[DFT-PBEsol] ZrSiC2 (P3m1), -1.5% biaxial strain in the (0001) plane (remark: doubtful: the gap is so narrow that the bands may be crossed or inverted): theoretical minimum direct band gap = 0.129 eV
[DFT-PBEsol] palmierite-type Ba3Nb2O8, pressurized to 1.5 GPa: theoretical minimum direct band gap = 4.764 eV
[DFT-HSE06] Zn4Cd6SeSTe8 (P1), (001) biaxial strain, ε_∥ = +1%, ε_⊥ = 0: theoretical minimum direct band gap = 1.585 eV
[HSE06+D3(BJ)] W3SSe5 (Cm): theoretical minimum direct band gap = 2.074 eV
[DFT-HSE06] LiBi4Nb3O14 (C2/c), applied [001]–[010] shear of +4.5%: theoretical minimum direct band gap = 4.204 eV, direction-averaged hole mass m_h (harmonic mean) = 1.333 m_0, strain energy per atom = 4.533 meV/atom, shearing stress (τ) = 2.388 GPa [lab value: unstrained LiBi4Nb3O14 (C2/c): band gap = 3.0 eV]
[rVV10] C12H4Cl4S4 (P21/c), at 2 GPa: theoretical minimum direct band gap = 2.058 eV
[evGW@r2SCAN] RbLiGeF6 (P312): theoretical minimum direct band gap = 12.55 eV
[DFT-HSE06] Ba4Bi2S (I4/mmm), pressurized to 3 GPa: theoretical minimum direct band gap = 1.089 eV, direction-averaged hole mass m_h (harmonic mean) = 0.494 m_0
[DFT-HSE06] Ba6SSe3Te2 (C2/m), -2.4% biaxial strain in the (100) plane: theoretical minimum direct band gap = 2.444 eV, strain energy per atom = 13.23 meV/atom, mean in-plane stress σ_∥ (positive = tensile) = -2.562 GPa
[PBEsol0] InGa4P3Sb2 (Imm2), +1.6% uniaxial strain along [001], other dimensions held: theoretical minimum direct band gap = 1.229 eV
[DFT (LDA)] wurtzite-derived β-copper gallium oxide, [001] axis strained uniaxially by -2.4% (remark: doubtful: the gap is so narrow that the bands may be crossed or inverted): theoretical minimum direct band gap = 0.143 eV [lab value: unstrained CuGaO2 (Pna21): band gap = 1.47 eV (powder, diffuse reflectance absorption edge)]
[DFT-HSE06] MgLi2SiS2Se2 (C2): theoretical minimum direct band gap = 3.964 eV, direction-averaged hole mass m_h (harmonic mean) = 1.283 m_0
[DSH] K2CaPbBr6 (Fm-3m): theoretical minimum direct band gap = 5.904 eV, median energy of optical excitations = 9.387 eV
[vdW-DF-C09] Zn2LaBiO6 (R-3), applied [11-20]–[1-100] shear of +5.4%: theoretical minimum direct band gap = 1.756 eV
[DFT-r2SCAN] Pb5S2SeTe2 (R-3m): theoretical minimum direct band gap = 0.843 eV
[DFT (LDA)] BaSrGa4O8 (P1), using the BaSrAl4O8 cell parameters: theoretical minimum direct band gap = 3.188 eV
[DFT-HSE06] Al2PAs (Pmn21), [010] axis strained uniaxially by -2.4%: theoretical minimum direct band gap = 2.178 eV, direction-averaged hole mass m_h (harmonic mean) = 0.398 m_0
[DFT-HSE06] α-cristobalite silicon dioxide: theoretical minimum direct band gap = 7.418 eV, direction-averaged hole mass m_h (harmonic mean) = 1.663 m_0 [lab value: SiO2 (P42/mnm): optical gap = 8.75 eV (single crystal, 290 K, optical absorption threshold)]
[OFR2] Hf2PtS2Se4 (Cm), [001] axis strained uniaxially by +2%: theoretical minimum direct band gap = 1.069 eV
[revM06] LaGeTe3 (P-31m), using the LaSiTe3 cell parameters: theoretical minimum direct band gap = 2.954 eV
[DFT (LDA)] ilmenite cadmium metastannate, pressurized to 6 GPa: theoretical minimum direct band gap = 1.526 eV [lab value: CdSnO3 (ilmenite, R-3) at ambient pressure: band gap = 3.07 eV]
[M06-HF] RbInI4O12 (C2): theoretical minimum direct band gap = 11.13 eV
[HSE06+D3] PbH4 (I-43m): theoretical minimum direct band gap = 5.849 eV
[SCAN0] Zr2PdS6 (P-1), using the Ti2PdS6 cell parameters: theoretical minimum direct band gap = 1.709 eV